* Sn2Ge2Te3Se (Cm): PBEsol (remark: doubtful: the gap is so narrow that the bands may be inverted) harmonic average of the effective mass of holes over crystal directions 0.080 m_0
* Th2AlH4 (I4/mcm), neutral Al vacancy, 42-atom cell: optB88-vdW electronic DOS in a window of about ±0.4 eV centered on the Fermi energy 0.375 states/eV per atom
* ZrNCl, neutral Zr vacancy in a sheet, 24-atom cell, from the pure elements: PET-OMat-S (machine-learned potential) E_f 12.04 eV
* In2NP (P3m1, No. 156), (11-20) facet, 3.8 Å thick: PBEsol average nearest-neighbor distance 2.150 Å, slab thickness between the outermost nuclei 3.026 Å, minimum atomic pair distance r_min 2.041 Å
* SnSiO4 (P-421m, No. 113): HSE06@PBE calculated E_gap 3.58 eV
* ZnMg2O3 (P-3m1, No. 164), Au_Zn center, 1 out of 4: PBE total magnetic moment per cell 1 Bohr magnetons, max. atomic spin moment ms 0.504 Bohr magnetons
* NiPtGeSi (Pmn21, No. 31), (100) facet, 5.3 Å thick: SevenNet-0 (machine-learned potential) surface formation energy 1.02 J m-2
* HfSSe (R3m, No. 160), two-dimensional (2D) nanosheet, 1L: PBE0@PBE (remark: doubtful) conduction band minimum below the vacuum level 4.99 eV
* Sn3GeO8 (Pmmm, No. 47), P_O center (site 1 of 4), 1 out of 16: r2SCAN total magnetic moment per cell 1 Bohr magnetons, max. atomic spin moment ms 0.361 Bohr magnetons
* C14 Laves phase TiFe2 (P63/mmc), Mn substituting for Ti, 25% Mn: PBEsol unit cell dimension a 4.662 Å, unit-cell parameter c 7.610 Å, average nearest-neighbor distance at the 16-coordinate dopant site 2.748 Å, relative change in mean atomic volume -0.258 %
* HZO (P21, No. 4), (001) facet, 15.9 Å thick: PBE minimum atomic pair distance r_min 1.934 Å
* BiSb3Se6, Bi_Sb^{0} center (site 1 of 3) in a sheet, 20-atom simulation cell: HSE03 ionization potential (IP) 5.75 eV
* low cristobalite (silica), B_Si center, x_B = 25%: r2SCAN total magnetic moment per cell 1 Bohr magnetons, max. atomic spin moment ms 0.231 Bohr magnetons
* 3C-silicon carbide, (110) facet, slab thickness 4.6 Å, H-passivated: PBE+D3(BJ) (remark: doubtful: it includes the strain energy of another functional's geometry) excess energy per unit surface area vs. the bulk and free H2 molecules 0.172 J m-2
* LiBiO2 (Pmm2), neutral O vacancy (next to 2 Li), under +4.5% of biaxial strain in the (100) plane (on the ordered crystal's own axes), 32-atom cell, from the pure elements: PBEsol+D3(BJ) (remark: doubtful: it includes the strain energy of another functional's geometry) E_f 4.11 eV
* SnAuY (P63mc, No. 186): PBE unit cell dimension a 4.705 Å, unit-cell parameter c 7.465 Å, volumetric mass density 9.388 g/cm3, average nearest-neighbor distance 2.883 Å, minimum atomic pair distance r_min 2.821 Å; vs observed: a = 4.636 Å (X-ray diffraction)
* Al3Pb (Pm-3m): PBEsol cell volume per atom 20.7 A^3/atom
* NbTi (Cmmm, No. 65), (100) facet, 9.8 Å thick: PBE surface formation energy 1.91 J m-2
* Al5Cu4Ni (Cm, No. 8), (010) facet, 4.1 Å thick: PBE workfunction 4.51 eV
* rock-salt MgSe (Fm-3m), (001) surface, 10.9 Å film: revPBE ionization potential (IP) 5.34 eV
* GaInCu2O4 (P-3m1, No. 164), (10-10) facet, 8.2 Å thick: PBE (remark: doubtful: it includes the strain energy of another functional's geometry) surface formation energy 0.67 J m-2
* tantalum pentoxide (Pmmn, No. 59), (010) facet, 13.0 Å thick: rev-vdW-DF2 (remark: doubtful: it includes the strain energy of another functional's geometry) surface formation energy 0.83 J m-2
* Si7C (C2/m), neutral Si vacancy (site 5 of 7), 32-atom cell, Si-rich: PBEsol E_f 2.12 eV
* MoWNb2S8 (Pmm2, No. 25), Bi_Nb center (site 1 of 2), x_Bi = 25%: r2SCAN+D3(BJ) unit cell dimension a 3.314 Å, unit-cell parameter b 12.12 Å, unit-cell parameter c 5.806 Å, average nearest-neighbor distance at the 6-coordinate dopant site 2.650 Å, relative change in mean atomic volume 4.173 %